Compound	Symmetry	measured	Theory	Cell volume per atom [Å³/atom]
Sr2MgAl3	R-3m	Sr2MgAl3 (P63/mmc): volume 29.69 Å³/atom (293 K, diffraction)	DFT (r2SCAN)	25
Ba3Rh2In3	Cmcm	-	DFT (r2SCAN)	30
LaZnSnH	P4/nmm	-	DFT (r2SCAN)	19
Au2ZrTe3	C2/m	-	r²SCAN+rVV10	27
indium(III) nitrate	Cc	-	DFT (r2SCAN)	15
MnThBr	P-3m1	-	r²SCAN+rVV10	28
SrPuGe	P4/nmm	-	DFT (r2SCAN)	29
PbYAgS3	C2/m	-	DFT (r2SCAN)	23
In6SnBi	P4/mmm	-	DFT (r2SCAN)	28
TiNi5P	P4/mmm	-	DFT (r2SCAN)	12
francium bromide	Fm-3m	-	r²SCAN+rVV10	50
NiAu14In	Amm2	-	DFT (r2SCAN)	17